Computed values

HSE predicts that Fe2W2O9 in Cmc21 has a calculated smallest valence-to-conduction band separation at the same k-point of 3.26 eV, a mass density of 5.52 g cm⁻³ and a decomposition energy (negative if stable) of 42 meV atom⁻¹.
r²SCAN predicts that TiMoBe4 in P63/mmc has a formation enthalpy of -0.26 eV atom⁻¹.
r²SCAN+rVV10 gives CaLaCuMnO6 in Pc a largest atomic magnetic moment of 2.43 μ_B, a magnetisation μ0M of 0.00 T and a min(E_non-FM) − EFM of -26 meV per magnetic atom.
r²SCAN predicts that the (110) surface plane of RbAlSiTe4 in I222 has a surface energy per unit area of 0.15 J m⁻².
r²SCAN+U gives Mg2FeGaMo2O8 in Imm2 a mass density of 5.29 g cm⁻³ and a decomposition energy (negative if stable) of -2 meV atom⁻¹.
r²SCAN predicts that MgGeO3 in C2/m has an atomic volume of 10.8 Å³ per atom. In experiments on MgGeO3 (C2/c), the volume is 10.88 Å³/atom (293 K, diffraction).
r²SCAN gives MnV5N3H in Cm an atomic volume of 9.5 Å³ per atom.
r²SCAN gives Co3NiSb4 in P-3m1 a formation enthalpy of -0.08 eV atom⁻¹.
r²SCAN gives Ni2TaGa in Fm-3m a rigidity modulus of 51 GPa and an E of 142 GPa.
r²SCAN+U gives KFe2Ti4O11(OH) in C2/m a formation enthalpy of -2.65 eV atom⁻¹.
r²SCAN+rVV10 predicts that MgAl2TeSe3 in R3m has a rigidity modulus of 20 GPa and an E of 49 GPa.
r²SCAN predicts that MgSn(BO3)2 in R-3 has a bulk modulus of 154 GPa.
HSE gives NaRuO3 in Pnma a largest atomic magnetic moment of 1.48 μ_B and a magnetisation μ0M of 0.00 T.
r²SCAN gives Mn3FeB16 in P2/m a mass density of 4.55 g cm⁻³, a decomposition energy (negative if stable) of 7 meV atom⁻¹, an atomization energy per atom of 5.87 eV atom⁻¹ and a DOS(EF) of 0.15 per eV per atom.
r²SCAN+rVV10 gives Ti4Te5 in P-1 (no spin) a mass density of 6.51 g cm⁻³, an atomization energy per atom of 4.39 eV atom⁻¹ and a DOS(EF) of 0.968 per eV per atom.
r²SCAN+rVV10 predicts that Co5Al2Te3 in P-3m1 has a mass density of 7.46 g cm⁻³, a decomposition energy (negative if stable) of 62 meV atom⁻¹, an atomization energy per atom of 4.23 eV atom⁻¹ and a DOS(EF) of 0.48 per eV per atom.